First-principles data

* Hf3N2O3 (space group Cmcm), +1.5% uniaxial strain along [001]: PBE volume 14.2 Å³ per atom
* GaBN2 (space group P-6m2): r²SCAN+rVV10 volume 11.5 Å³ per atom
* Zr4S3Se3Te2 (space group Pm): PBE+D3(BJ) volume 24.9 Å³ per atom
* CuAl2 (space group P4/mmm): PBE volume 16.4 Å³ per atom [expt.: CuAl2 (I4/mcm): volume = 14.96 Å³/atom (diffraction)]
* W4SeS7 (space group R3m): SevenNet-l3i5+D3(BJ) (machine-learned potential) volume 17.6 Å³ per atom
* β-Ge3N4 (space group P63/m): LDA volume 11.9 Å³ per atom
* Hg2AsBr (space group P3m1): PET-OMat-S (machine-learned potential) volume 33.9 Å³ per atom
* Nb2BiGe2Sb (space group P4mm), -1.6% biaxial strain in the (100) plane: PET-MAD-S 1.6 (machine-learned potential) volume 19.4 Å³ per atom
* Pb4C3Ge (space group P3m1): LDA volume 19.7 Å³ per atom
* VTaO5 (space group Pm): PET-MAD-S 1.6 (machine-learned potential) volume 12.5 Å³ per atom [expt.: VTaO5 (Pnma): volume = 16.19 Å³/atom (diffraction)]
* rutile HfO2 (space group P42/mnm): PBEsol volume 12.2 Å³ per atom [expt.: HfO2 (P21/c): volume = 11.53 Å³/atom (diffraction)]
* purple plague (Al2Au) (space group Fm-3m), at 20 GPa: MACE-MPA-0 (machine-learned potential) volume 16.3 Å³ per atom [expt.: Al2Au (Fm-3m) at ambient pressure: volume = 18.00 Å³/atom (diffraction)]